CsBiO3 (#148) was studied in r2SCAN, where its cesium 5p occupation number per atom equals 5.9, its normalized first moment of the occupied Cs 5p projected density of states about the VBM equals -6.09 eV, its bismuth 6s occupation number per atom equals 1.0, its normalized first moment of the occupied Bi 6s projected density of states about the VBM equals -8.18 eV, its bismuth 6p occupation number per atom equals 1.1 and its normalized first moment of the occupied Bi 6p projected density of states about the VBM equals -3.09 eV. C6H3FeN2O5 (#15) was studied in r2SCAN+rVV10, where its atomic volume equals 10 Å3/atom. Cs2AgAsBr6 (#225) was studied in r2SCAN+rVV10, where its average Bader charge of Cs equals 0.86 e, its average Bader charge of Ag equals 0.56 e, its average Bader charge of As equals 1.01 e and its average Bader charge of Br equals -0.55 e. Within r2SCAN, Sc3PN (#63) is found to have a modulus of rigidity of 90.4 GPa, a modulus of elasticity in tension of 218 GPa, a Poisson ratio of 0.20, a D_calc of 3.79 g/cm³, a bulk modulus −V(∂P/∂V) of 122 GPa and an elastic anisotropy index Aᵁ of 0.17. Within r2SCAN, Ge3N4 (#159) is found to have a modulus of rigidity of 99.3 GPa, a modulus of elasticity in tension of 253 GPa, a Poisson ratio of 0.27, a D_calc of 5.24 g/cm³, a bulk modulus −V(∂P/∂V) of 186 GPa and an elastic anisotropy index Aᵁ of 0.10. Experiment gives Ge3N4 (P31c) a density of 5.25 g/cm³ (α) and a bulk modulus of 178 GPa (α). Experiment gives Ge3N4 (γ, spinel, Fd-3m) a shear modulus of 141 GPa (nanoindentation). Within r2SCAN, ZrSnSb (#129) is found to have a mean interband ε″ (800–2500 nm) of 16. Within r2SCAN, ScTi2SnN (#123) is found to have a scandium 3d occupation number per atom of 2.0, an occupied Sc 3d band center relative to the Fermi level of -2.51 eV, a titanium 3d occupation number per atom of 2.8, an occupied Ti 3d band center relative to the Fermi level of -2.04 eV, a tin 5s occupation number per atom of 1.4 and an occupied Sn 5s band center relative to the Fermi level of -8.65 eV. Ti2VO5(OH) (#14) was studied in r2SCAN+U, where its distance to the convex hull equals 12 meV atom⁻¹ and its D_calc equals 4.15 g/cm³. SrAgGe2O6 (#15) was studied in r2SCAN, where its oxygen 2p occupation number per atom equals 5.1 and its normalized first moment of the occupied O 2p projected density of states about the VBM equals -2.64 eV. Within r2SCAN shifted to the HSE06 gap, Na3Th2PuN6 (#12) is found to have a long-wavelength limit of the optical refractive index n∞ of 2.67, a clamped-ion dielectric permittivity ε(∞) of 7.12, a real part of the complex refractive index at 589 nm of 3.28, a long-wavelength birefringence of 0.555, a birefringence Δn at 589 nm of 0.893 and an E_onset (direct absorption, α = 1/μm) of 1.98 eV. Within r2SCAN, A15 Nb3Ge is found to have a Drude plasma frequency of 3.78 eV, a vF,rms of 2.58 ×10⁵ m/s, a resistivity–mean free path product (ρλ) of 10.0 ×10⁻¹⁶ Ω m² and a charge-current spin polarization Pj of -30 %. Experiment gives Nb3Ge (Pm-3n) a plasma energy of 4 eV (by far-infrared transmission, on a film). Within r2SCAN, Tl3Bi(AsO4)2 (#164) is found to have a ΔHf of -1.2 eV/atom. ScHf3Zr2 (#189) was studied in r2SCAN, where its distance between the nearest hafnium and zirconium atoms equals 3.15 Å and its distance between the nearest scandium and hafnium atoms equals 3.16 Å. C16H6AuCuF10N2 (P1) was studied in r2SCAN+rVV10, where its elastic stiffness constant C44 equals 15.3 GPa, its elastic stiffness constant C55 equals 3.7 GPa, its elastic stiffness constant C66 equals 4.3 GPa, its elastic stiffness constant C14 equals -0.1 GPa, its elastic stiffness constant C15 equals 2.1 GPa and its elastic stiffness constant C16 equals -0.7 GPa. Sr2InSbTe5 (#36) was studied in r2SCAN+rVV10, where its magnitude of CQ(Sb) equals 102 MHz and its max. NQR freq. (Sb) equals 30.6 MHz. Cu5Sn (C2/m) was studied in r2SCAN, where its elastic stiffness constant C44 equals 69.7 GPa, its elastic stiffness constant C55 equals 34.2 GPa, its elastic stiffness constant C66 equals 67.8 GPa, its elastic stiffness constant C15 equals 24.2 GPa, its elastic stiffness constant C25 equals 1.0 GPa and its elastic stiffness constant C35 equals -20.3 GPa.